Relaxed structures from a DFT study of 2H-MoTe2 (P63/mmc) with Se on 1% of the Te sites (2.6×10²⁰ cm⁻³); bulk layered crystal, periodic array of neutral dopants, at the undoped r2SCAN+rVV10 lattice

They can include metastable forms, forms that only their symmetry keeps from distorting, and reference structures, such as a clean host or a free molecule. Many lattices were held, and may come from another functional.

A doped cell (50 Mo, 1 Se and 99 Te atoms), relaxed in r2SCAN+rVV10 on the undoped crystal's lattice:
150
Lattice="0 0 -14.1809 8.8555 -15.3382 0 -8.8555 -15.3382 0" pbc="T T T"
Te 0 -26.583 -12.431
Te -1.771 -23.52 -12.43
Te 1.771 -23.52 -12.43
Te -3.543 -20.451 -12.432
Te 0 -20.452 -12.432
Te 3.543 -20.451 -12.432
Te -5.315 -17.382 -12.43
Te -1.772 -17.383 -12.432
Te 1.772 -17.383 -12.432
Te 5.315 -17.382 -12.43
Te -7.081 -14.317 -12.431
Te -3.544 -14.315 -12.43
Te 0 -14.315 -12.432
Te 3.544 -14.315 -12.43
Te 7.081 -14.317 -12.431
Te -5.314 -11.249 -12.43
Te -1.772 -11.248 -12.432
Te 1.772 -11.248 -12.432
Te 5.314 -11.249 -12.43
Te -3.543 -8.181 -12.432
Te 0 -8.18 -12.432
Te 3.543 -8.181 -12.432
Te -1.771 -5.112 -12.432
Te 1.771 -5.112 -12.432
Te 0 -2.044 -12.43
Mo 0 -28.631 -10.64
Mo -1.77 -25.565 -10.631
Mo 1.77 -25.565 -10.631
Mo -3.542 -22.496 -10.635
Mo 0 -22.496 -10.635
Mo 3.542 -22.496 -10.635
Mo -5.313 -19.428 -10.635
Mo -1.771 -19.428 -10.636
Mo 1.771 -19.428 -10.636
Mo 5.313 -19.428 -10.635
Mo -7.085 -16.359 -10.631
Mo -3.543 -16.361 -10.635
Mo 0 -16.361 -10.636
Mo 3.543 -16.361 -10.635
Mo 7.085 -16.359 -10.631
Mo -5.315 -13.293 -10.631
Mo -1.772 -13.293 -10.635
Mo 1.772 -13.293 -10.635
Mo 5.315 -13.293 -10.631
Mo -3.543 -10.226 -10.635
Mo 0 -10.226 -10.636
Mo 3.543 -10.226 -10.635
Mo -1.771 -7.158 -10.636
Mo 1.771 -7.158 -10.636
Mo 0 -4.09 -10.635
Te 0 -26.593 -8.836
Te -1.771 -23.519 -8.837
Te 1.771 -23.519 -8.837
Te -3.542 -20.451 -8.839
Te 0 -20.451 -8.839
Te 3.542 -20.451 -8.839
Te -5.313 -17.383 -8.837
Te -1.771 -17.383 -8.839
Te 1.771 -17.383 -8.839
Te 5.313 -17.383 -8.837
Te -7.09 -14.312 -8.836
Te -3.543 -14.316 -8.837
Te 0 -14.316 -8.839
Te 3.543 -14.316 -8.837
Te 7.09 -14.312 -8.836
Te -5.313 -11.248 -8.837
Te -1.771 -11.248 -8.839
Te 1.771 -11.248 -8.839
Te 5.313 -11.248 -8.837
Te -3.542 -8.18 -8.839
Te 0 -8.18 -8.839
Te 3.542 -8.18 -8.839
Te -1.771 -5.113 -8.839
Te 1.771 -5.113 -8.839
Te 0 -2.045 -8.837
Te -1.752 -25.59 -5.336
Te 1.752 -25.59 -5.336
Te -3.538 -22.501 -5.344
Te 0 -22.5 -5.349
Te 3.538 -22.501 -5.344
Te -5.315 -19.423 -5.344
Te -1.771 -19.428 -5.345
Te 1.771 -19.428 -5.345
Te 5.315 -19.423 -5.344
Te -3.546 -16.359 -5.349
Te 0 -16.361 -5.345
Te 3.546 -16.359 -5.349
Te -7.098 -16.332 -5.336
Te 7.098 -16.332 -5.336
Te -5.345 -13.296 -5.336
Te -1.777 -13.294 -5.344
Te 1.777 -13.294 -5.344
Te 5.345 -13.296 -5.336
Te -3.549 -10.23 -5.345
Te 0 -10.227 -5.343
Te 3.549 -10.23 -5.345
Te -1.772 -7.157 -5.343
Te 1.772 -7.157 -5.343
Te 0 -4.082 -5.345
Se 0 -28.631 -5.122
Mo 0 -26.643 -3.532
Mo -1.765 -23.525 -3.55
Mo 1.765 -23.525 -3.55
Mo -3.542 -20.451 -3.55
Mo 0 -20.454 -3.549
Mo 3.542 -20.451 -3.55
Mo -5.316 -17.374 -3.55
Mo -1.773 -17.382 -3.549
Mo 1.773 -17.382 -3.549
Mo 5.316 -17.374 -3.55
Mo -7.133 -14.287 -3.532
Mo -3.551 -14.318 -3.55
Mo 0 -14.315 -3.55
Mo 3.551 -14.318 -3.55
Mo 7.133 -14.287 -3.532
Mo -5.318 -11.25 -3.543
Mo 5.318 -11.25 -3.543
Mo -1.774 -11.248 -3.548
Mo 1.774 -11.248 -3.548
Mo -3.544 -8.183 -3.548
Mo 0 -8.18 -3.547
Mo 3.544 -8.183 -3.548
Mo -1.77 -5.11 -3.548
Mo 1.77 -5.11 -3.548
Mo 0 -2.04 -3.543
Te -1.764 -25.57 -1.751
Te 1.764 -25.57 -1.751
Te -3.538 -22.499 -1.755
Te 0 -22.499 -1.752
Te 3.538 -22.499 -1.755
Te -5.314 -19.424 -1.755
Te -1.771 -19.428 -1.753
Te 1.771 -19.428 -1.753
Te 5.314 -19.424 -1.755
Te -7.086 -16.352 -1.751
Te -3.545 -16.359 -1.752
Te 0 -16.361 -1.753
Te 3.545 -16.359 -1.752
Te 7.086 -16.352 -1.751
Te -5.322 -13.296 -1.751
Te -1.775 -13.295 -1.755
Te 1.775 -13.295 -1.755
Te 5.322 -13.296 -1.751
Te 0 -10.227 -1.753
Te -1.773 -7.157 -1.753
Te 1.773 -7.157 -1.753
Te 0 -28.631 -1.673
Te -3.545 -10.227 -1.749
Te 3.545 -10.227 -1.749
Te 0 -4.087 -1.749
